Simulation summary

* Zn₂Si in Fm-3m: BEEF-vdW (remark: doubtful) density of electronic states g(E) within roughly 0.4 eV on either side of the Fermi level 0.272 states/eV per atom
* WTi₂S₅Te in P3m1, in the unit cell of WMo₂S₅Te: TASK density of electronic states g(E) within roughly 0.2 eV on either side of the Fermi level 0.427 states/eV per atom, electron spin polarization in an energy window around EF 62.37 %, maximum local spin moment 0.749 Bohr magnetons
* orthorhombic LaGaO3 in Pnma: LDA calculated band-gap energy 3.5 eV; vs experimental value: band gap = 4.4 eV
* Cu₂CdSiS₄ in Pmn2₁, at 2.5 GPa: DD-r2SCANH calculated minimum direct band gap 2.652 eV; vs experimental value: Cu2CdSiS4 (orthorhombic, Pmn21) at ambient pressure: band gap = 2.45 eV
* WCuAl in P3₁12: r2SCAN+D3(BJ)+SOC mean atomic volume 14 Å3/atom
* Cd₆S₅Se in Pmm2: PET-MAD-S 1.6 (machine-learned potential) bulk modulus 59 GPa
* BaWF6 in Fm-3m, +2% uniaxial strain along [001]: vdW-DF3-opt1 mean atomic volume 24 Å3/atom
* Ta4Mo3 in I4/mmm: r2SCAN mean atomic volume 17 Å3/atom